Simulation summary

| Crystal | Space group | System | observed | Method | Remark | Result |
|---|---|---|---|---|---|---|
| AlN3W | Ama2 | - | - | r²SCAN | - | lowest optical phonon at the zone centre (negative if imaginary) 62.03 cm⁻¹; mean electronic relative permittivity 5.423; long-wavelength refractive index (mean over directions) 2.329 |
| Cs2HISe | P21/m | - | - | r²SCAN | doubtful | hole mass (harmonic mean over directions) 1.944 m_e |
| BaV2O6 | Pbam | - | BaV2O6 (C222): formation enthalpy = -2280 kJ/mol, or -2.63 eV/atom (298 K, thermochemical tables) | PBEsol | - | energy of formation -2.6 eV/atom |
| AlBeGaSe4 | I-4 | - | - | PBEsol | - | energy of formation -0.7 eV/atom |
| AlAuZr | F-43m | - | - | PBEsol | - | hole mass (harmonic mean over directions) 0.245 m_e; shear modulus (Hill average) 57.66 GPa; Young's modulus (Hill average) 150.5 GPa; elastic constant C11 192.0 GPa; elastic constant C12 97.02 GPa |
| MgZn5S3Se3 | P3m1 | +2.4% biaxial strain in the (0001) plane, other dimensions held | - | r²SCAN | - | mean distance to the nearest neighbour 2.408 Å; shortest distance from Mg to its first shell of neighbours 2.459 Å; longest distance from Mg to its first shell of neighbours 2.616 Å |
| CdMg3S4 | R-3m | - | - | DD-r2SCANH | - | calculated band gap 3.5 eV |
| Os2Se5 | C2/m | - | - | MACE-MPA-0 (machine-learned potential) | - | bulk modulus 42 GPa |
| CGeSn2 | P3m1 | - | - | LDA | - | energy of formation 0.7 eV/atom |
| GaIn3S3Se | Pm | under biaxial strain of -1% in the (001) plane | - | PBEsol | doubtful: it relaxed to a cell whose proportions differ from the given one's by over 8% | lowest optical phonon at the zone centre (negative if imaginary) 43.18 cm⁻¹ |
| NbSi2 | Cmcm | - | - | PBEsol | - | density of states within about 0.2 eV of the Fermi level 0.423 states/eV per atom |
| N4TeZn3 | I-42m | - | - | HISS | - | elastic Debye temperature 511.6 K |
| antiperovskite AsMg3N | Pm-3m | at a pressure of 5 GPa | - | PBEsol0 | - | calculated smallest direct gap 2.998 eV |
| AlN2Sc | P4/mmm | - | - | PBEsol | without LO-TO splitting | top optical phonon 630 cm-1 |
| Al3AsGaSb3 | R3m | - | - | PET-OMat-S+D3(BJ) (machine-learned potential) | - | elastic constant C44 26.61 GPa; Poisson's ratio (Hill average) 0.274; Vickers hardness (empirical estimate) 4.544 GPa; longitudinal speed of sound in a polycrystal 4.648 km/s; transverse speed of sound in a polycrystal 2.593 km/s; elastic Debye temperature 285.1 K |
| Ga3La4Si5 | Cm | - | - | r²SCAN | - | calculated band gap 0.0 eV |
| AsBeK | P-6m2 | - | - | MS2 | - | calculated smallest direct gap 1.595 eV |
| TaNbPd4 | Pmmm | - | - | optB88-vdW | - | density of states within about 0.2 eV of the Fermi level 0.620 states/eV per atom |
| Te2TlY | C2/m | - | - | PBEsol | - | calculated band gap 0.3 eV |
| Mn3Ni | Pm-3m | - | - | HISS | doubtful | calculated band gap 0.0 eV |
| Al3FeMn2 | P4/mmm | - | - | PBEsol | - | density of states within about 0.2 eV of the Fermi level 0.731 states/eV per atom; spin polarisation near the Fermi level -44.58 %; largest spin moment on one atom 2.052 μB |
| Cs2H4Pd | P42/mnm | +3.6% strain along the [001] axis, no transverse cell relaxation | - | r²SCAN | without LO-TO splitting | top optical phonon 1859 cm-1 |
| alpha-ILiO3 | - | under biaxial strain of +0.8% in the (0001) plane | unstrained ILiO3 (P63): highest zone-centre phonon = 848 cm⁻¹ (single crystal, E1 polar mode, Raman) | PET-OMAD-S+D3(BJ) (machine-learned potential) | without LO-TO splitting | top optical phonon 729 cm-1 |
| CrB-type BNi | - | strained +4.5% in shear between [010] and [100] | - | HSE06 | - | lowest optical phonon at the zone centre (negative if imaginary) 201.6 cm⁻¹ |